{"compound": "Ba2CaSe3", "space_group": "#164", "method": "DFT-LDA", "mean atomic volume [Å^3/atom]": 30.8}
{"compound": "L12 Fe3Ga", "space_group": "Pm-3m", "method": "vdW-DF-cx", "mean atomic volume [Å^3/atom]": 11.7, "experiment": "volume = 12.45 Å³/atom (diffraction)"}
{"compound": "Nb6C2O3N", "space_group": "#8", "method": "DFT (PBEsol)", "mean atomic volume [Å^3/atom]": 11.5}
{"compound": "Sc2InS", "space_group": "#160", "method": "HSE06 hybrid DFT", "mean atomic volume [Å^3/atom]": 20.9}
{"compound": "Hf2ZrSSe5", "space_group": "#8", "method": "rVV10", "mean atomic volume [Å^3/atom]": 25.4}
{"compound": "LiBTiO4", "space_group": "#82", "method": "r2SCAN meta-GGA", "mean atomic volume [Å^3/atom]": 10.7}
{"compound": "Zr6CuGa", "space_group": "#200", "method": "DFT (PBEsol)", "mean atomic volume [Å^3/atom]": 19.6}
{"compound": "SrNbNO2", "space_group": "#99", "method": "DFT (PBEsol)", "mean atomic volume [Å^3/atom]": 13.6}
{"compound": "In2GaTe2Se", "space_group": "P-3m1", "system": "+1.5% biaxial strain in the (11-20) plane", "method": "HSE06 hybrid DFT", "mean atomic volume [Å^3/atom]": 27.1}
{"compound": "Ni7Ge", "space_group": "#225", "method": "HSE06 hybrid DFT", "remark": "doubtful", "mean atomic volume [Å^3/atom]": 11.2}
{"compound": "Sn2SiGe5", "space_group": "#8", "system": "under biaxial strain of +2% in the (001) plane", "method": "DFT (PBEsol)", "mean atomic volume [Å^3/atom]": 25.8}
{"compound": "Ga2InNAs2", "space_group": "#44", "method": "vdW-DF-C09", "mean atomic volume [Å^3/atom]": 20.4}
{"compound": "Cd2MgS2Te", "space_group": "#44", "method": "r2SCAN meta-GGA", "mean atomic volume [Å^3/atom]": 27.6}
{"compound": "NaLiO2", "space_group": "#187", "method": "r2SCAN meta-GGA", "mean atomic volume [Å^3/atom]": 10.9}
{"compound": "ScSb3Ga4O12", "space_group": "#3", "method": "r2SCAN meta-GGA", "mean atomic volume [Å^3/atom]": 13.0}
{"compound": "Hg3Cu", "space_group": "#139", "method": "PET-MAD-S 1.6 (machine-learned potential)", "mean atomic volume [Å^3/atom]": 20.1}
{"compound": "Ca2LaNbO6", "space_group": "C2/m", "method": "r2SCAN meta-GGA", "mean atomic volume [Å^3/atom]": 14.3}
{"compound": "MgHg3SSe2Te", "space_group": "#8", "system": "under biaxial strain of +1.2% in the (100) plane", "method": "SevenNet-l3i5+D3(BJ) (machine-learned potential)", "mean atomic volume [Å^3/atom]": 29.4}
{"compound": "InGaY2N4", "space_group": "#160", "method": "r2SCAN meta-GGA", "mean atomic volume [Å^3/atom]": 15.9}
{"compound": "Y2Co2RhSi", "space_group": "#12", "method": "DFT (PBEsol)", "mean atomic volume [Å^3/atom]": 15.5}
{"compound": "MgCdZnS3", "space_group": "Cm", "method": "r2SCAN meta-GGA", "mean atomic volume [Å^3/atom]": 22.4}
{"compound": "BSi2As", "space_group": "#122", "system": "pressurized to 1.5 GPa", "method": "DFT-LDA", "mean atomic volume [Å^3/atom]": 15.6}
{"compound": "ScAl", "space_group": "#11", "method": "HSE06 hybrid DFT", "mean atomic volume [Å^3/atom]": 20.2}
{"compound": "In2SbBi", "space_group": "#115", "method": "DFT (PBEsol)", "mean atomic volume [Å^3/atom]": 36.3}